Crystal; Symmetry; Case; Method; Remark; Result; measured
SbB3N4; P-6m2, no. 187; -; r2SCAN; -; average DOS within approximately ±0.2 eV of the Fermi level 0.282 states/eV per atom; -
KScHf2O6; Amm2; -; MACE-MPA-0 (machine-learned potential); -; "isotropic shear modulus μ (Hill approximation) 64.09 GPa; Young's modulus (Voigt–Reuss–Hill average) 165.7 GPa; Poisson's ratio (Hill) 0.293; speed of sound (longitudinal, polycrystalline) 5.872 km/s; speed of sound (shear waves, polycrystal) 3.180 km/s; Debye temperature (elastic) 437.6 K"; -
Pb2In2Se5; P-3m1, no. 164; keeping the Pb2Bi2Se5 lattice; rev-vdW-DF2; without LO-TO splitting; highest-frequency Γ mode without LO–TO splitting 170 cm⁻¹; -
SrCd2Si2; P-3m1, no. 164; -; PW91; -; ΔH_f -0.05 eV atom⁻¹; -
Ge5STe4; I4/mmm; at 1 GPa; PBE; -; theoretical electronic band gap 0.00 eV; -
TiAl; P-6m2, no. 187; ε_biax = -0.8% in the (11-20) plane; PBEsol; -; lowest zone-center optical phonon frequency (negative if imaginary) 175.0 cm⁻¹; -
Mn3GaN; Pm-3m, no. 221; -; revPBE; -; magnetic moment 0.58 μB/atom; -
cubic SnTe; -; -; PBEsol; -; volume per atom 31.1 Å³ per atom; volume = 31.11 Å³/atom (diffraction)
YSc2N3; Immm; at 8 GPa; PBE; -; volume per atom 12.1 Å³ per atom; -
TiCl4; P2/c, no. 13; -; r2SCAN+rVV10; -; theoretical direct band gap 2.735 eV; -
Au2In6Sn; P-3m1, no. 164; ordered, space group P-3m1, 33% unlike pairs; r2SCAN; -; volume per atom 25.9 Å³ per atom; -
WTiSi2; R-3m; -; r2SCAN; -; "average DOS within approximately ±0.2 eV of the Fermi level 0.463 states/eV per atom; mean magnitude of the group velocity on the Fermi surface 4.585 10⁵ m/s"; -
HfZrO4; P4/mmm, no. 123; -; r2SCAN; -; volume per atom 10.8 Å³ per atom; -
CoAg; P-6m2, no. 187; [1-100] axis strained uniaxially by -1.2%; WC; -; magnetic moment 0.88 μB/atom; -
Co4NiSi10; R-3m, no. 166; -; PBE; -; ΔH_f -0.46 eV atom⁻¹; -
Sn2Si3; Cm, no. 8; ε_biax = +1% in the (001) plane; PBEsol; -; "longest Sn–X distance (X = first-shell neighbor) 2.821 Å; out-of-plane strain normal to (001) -0.800 %"; -
MgSnO2; P21/m, no. 11; -; PBE+D3(BJ); -; ΔH_f -1.88 eV atom⁻¹; -
PbB2CGe; Ima2, no. 46; under 12 GPa; PBEsol; -; theoretical electronic band gap 0.00 eV; -
alpha-Cr2O3; -; +2.25% uniaxial deformation along [11-20], cell otherwise fixed; PBEsol; doubtful: the k-points may have missed a band edge, or a crossing of bands; CBM effective mass 1.81 m0; -
WRe3Se2Te6; P3m1, no. 156; -; LDA; doubtful; maximum atom-resolved spin moment 0.001 Bohr magnetons; -
Ta2WN3; P-6, no. 174; [0001] axis strained uniaxially by -2.25%; PET-OMAD-S (machine-learned potential); -; "elastic strain energy 10.01 meV/atom; uniaxial stress σ (positive in tension) -12.95 GPa"; -
SnGe2Te3; P-3m1, no. 164; -; PBE; -; volume per atom 28.8 Å³ per atom; -
La2RuAlO6; I4/m, no. 87; ε_biax = +0.75% in the (001) plane; PBEsol; -; out-of-plane strain normal to (001) -0.581 %; -
alpha-WB; -; -; r2SCAN; -; volume per atom 10.4 Å³ per atom; volume = 10.27 Å³/atom (diffraction)